DFT results

When tetragonal BaRh2Ge2 (I4/mmm, #139) is calculated with DFT (r2SCAN), the modulus of elasticity in shear is 43 GPa and the E-modulus is 108 GPa.

When Mn3ScO6 (P-1) is calculated with DFT (r2SCAN), the modulus of elasticity in shear is 73 GPa and the E-modulus is 192 GPa.

When Bi2Te (P-3m1) is calculated with DFT (r2SCAN), the modulus of elasticity in shear is 10 GPa and the E-modulus is 28 GPa.

When monoclinic Bi2FeCrO6 (P21, #4) is calculated with r2SCAN+U, the modulus of elasticity in shear is 72 GPa and the E-modulus is 179 GPa.

When rhombohedral Mg3Ti5N8 (R-3m, #166) is calculated with DFT (r2SCAN), the modulus of elasticity in shear is 190 GPa and the E-modulus is 451 GPa.

We ran DFT (r2SCAN) on trigonal Hf4CN3 (P-3m1, #164) and found that its modulus of elasticity in shear is 167 GPa and its E-modulus is 412 GPa.

We ran r2SCAN+U on triclinic Na3CaFe2(PO4)3 (P-1, #2) and found that its modulus of elasticity in shear is 46 GPa and its E-modulus is 119 GPa.

When orthorhombic CuO (Pbcm, #57) is calculated with r2SCAN+U, the modulus of elasticity in shear is 52 GPa and the E-modulus is 136 GPa. In experiments on CuO (C2/c), the shear modulus is 47 GPa (polycrystal, measured elastic data extrapolated to full density) and the Young's modulus is 125 GPa (polycrystal, measured elastic data extrapolated to full density).

We ran DFT (r2SCAN) on tetragonal TiPt8 (I4/mmm, #139) and found that its modulus of elasticity in shear is 91 GPa and its E-modulus is 245 GPa.

We ran r2SCAN+U on LaCuO3 (C2/c) and found that its modulus of elasticity in shear is 23 GPa and its E-modulus is 63 GPa.

When tetragonal Li3MgCu2GaSi (P-4m2, #115) is calculated with DFT (r2SCAN), the modulus of elasticity in shear is 51 GPa and the E-modulus is 124 GPa.

When orthorhombic V2SiSe4 (Pnma, #62) is calculated with DFT (r2SCAN), the modulus of elasticity in shear is 35 GPa and the E-modulus is 88 GPa.

We ran r2SCAN+U on monoclinic WO2 (P21/c, #14) and found that its modulus of elasticity in shear is 105 GPa and its E-modulus is 275 GPa.

We ran DFT (PBEsol) on orthorhombic Zr3Os2AuSb3 (Imm2, #44) and found that its modulus of elasticity in shear is 64 GPa and its E-modulus is 167 GPa.

When tetragonal ordered Ge0.8Si0.2 (P41212, #92) is calculated with DFT (r2SCAN), the modulus of elasticity in shear is 51 GPa and the E-modulus is 125 GPa.

We ran r2SCAN+rVV10 on rock-salt InTe and found that its modulus of elasticity in shear is 16 GPa and its E-modulus is 42 GPa.

We ran r2SCAN+rVV10 on trigonal LiY6Al3S14 (P3, #143) and found that its modulus of elasticity in shear is 40 GPa and its E-modulus is 100 GPa.

When rhombohedral ThPt15In2Sn2 (R-3m, #166) is calculated with DFT (r2SCAN), the modulus of elasticity in shear is 62 GPa and the E-modulus is 170 GPa.

When FeB-type HfB (Pnma) is calculated with DFT (r2SCAN), the modulus of elasticity in shear is 175 GPa and the E-modulus is 407 GPa.

We ran DFT (r2SCAN) on Ti6NbCN6 (P63/mmc) and found that its modulus of elasticity in shear is 205 GPa and its E-modulus is 499 GPa.

When rhombohedral FeRu3Si4 (R3, #146) is calculated with DFT (r2SCAN), the modulus of elasticity in shear is 121 GPa and the E-modulus is 306 GPa.

When trigonal Co4Al2O9 (P-3c1, #165) is calculated with DFT (r2SCAN), the modulus of elasticity in shear is 163 GPa and the E-modulus is 406 GPa.

When hexagonal Pd2Be3Si (P63/mmc, #194) is calculated with DFT (r2SCAN), the modulus of elasticity in shear is 72 GPa and the E-modulus is 190 GPa.

We ran DFT (r2SCAN) on Be5O2N2 (P63/mmc) and found that its modulus of elasticity in shear is 174 GPa and its E-modulus is 414 GPa.